DFT results

DFT (r2SCAN) gives In2AsP (P4/nmm) (2 + 2 superlattice) a formation energy of -0.12 eV per atom.
DFT (r2SCAN) predicts that InCuSeS (Pmm2) ((1+1) SL) (remark: doubtful: the gap is so narrow that the bands may be inverted) has a hole mass (harmonic mean over directions) of 0.433 m_e.
DFT-LDA predicts that Ga₂In₂AsPSb₂ (P2) ((1+1) SL) has a formation energy of -0.14 eV per atom.
LMBJ gives CdSiAsP (I2₁2₁2₁) ((1+1) SL) an electron effective mass of 0.32 electron masses.
DFT-LDA gives Zr2SnPt (Amm2) (1 + 1 superlattice) a density of states within about 0.4 eV of the Fermi level of 0.953 states/eV per atom.
DFT (r2SCAN) gives SnTiZr₂S₂Se₆ (Cm) ((1+1) SL) (remark: doubtful: it includes the strain energy of another functional's geometry) a formation energy of -1.22 eV per atom.
DFT (r2SCAN) predicts that CuAl2-type In₂Ag has a volume of 22.5 Å³ per atom. In the lab, it shows a volume of 22.17 Å³/atom (diffraction).
DFT (PBEsol) gives cubic Laves phase LaAl2 (Fd-3m) a bulk modulus of 72 GPa. Experimentally, LaAl2 (Fd-3m) has a bulk modulus of 69 GPa.
AM05 predicts that Co2ZrSiGe (Cmmm) (1 + 1 superlattice) has a density of states within about 0.4 eV of the Fermi level of 0.673 states/eV per atom.
r2SCAN+D4 gives InSe (indium(II) selenide) (Pnnm) a volume of 26.8 Å³ per atom.
MACE-MPA-0 (machine-learned potential) gives TaNi4Zn (F-43m) a bulk modulus of 206 GPa.
rev-vdW-DF2 predicts that AgTlSe (P4/nmm) has an onset of strong absorption (10 per μm) of 0.877 eV, a reflectance at 589 nm of 42.43 %, a refractive index at 589 nm of 4.074, an extinction coefficient at 589 nm of 1.601, a refractive index at 193 nm of 1.216 and an extinction coefficient at 193 nm of 2.114.
WC predicts that CdAgScP₂ (P3m1) has a hole mass (harmonic mean over directions) of 0.156 m_e.
DFT (r2SCAN) gives PtNiYbAs₂ (Cmme) ((1+1) SL) a mean distance from Pt to its 4 nearest neighbours of 2.533 Å.
PET-OMat-S (machine-learned potential) gives InTlHf₂Sc₄ (P4/mmm) ((1+1) SL) a bulk modulus of 69 GPa.
DFT (PBEsol) gives Th2CuAgAsPO2 (Pm) (2 + 2 superlattice) a volume of 16.5 Å³ per atom.
DFT (PBEsol) predicts that YPt2Ge (P63/mmc) has a calculated band gap of 0.00 eV.
hybrid DFT (HSE06) predicts that Mg2Si (Fm-3m) has a formation energy of -0.19 eV per atom. Experimentally, Mg2Si (Fm-3m) has a formation enthalpy of -63.59 kJ/mol (cubic).
TPSS predicts that AuPd (R-3m) ((4+4) SL) has a density of states within about 0.4 eV of the Fermi level of 0.822 states/eV per atom.
MACE-MPA-0 (machine-learned potential) gives BiPbSnSbO₄Cl₂ (Cm) ((2+2) SL) a volume of 19.8 Å³ per atom.
r2SCAN+D3(BJ) predicts that a 2D sheet of SnAsSe₃ (bilayer, parallel stacking, Se above subsurface Se) has a work function of 5.13 eV.
hybrid DFT (HSE06) gives ZnMnSr₂O₂Se₂ (P3m1) a calculated band gap of 2.17 eV.
DFT (r2SCAN) predicts that SnSeS (I2₁2₁2₁) ((1+1) SL) (remark: doubtful: two programs disagree under PBEsol) has a volume of 30.7 Å³ per atom.
DFT (PBEsol) gives Ti₃Si (Pmmn) a formation energy of -0.52 eV per atom.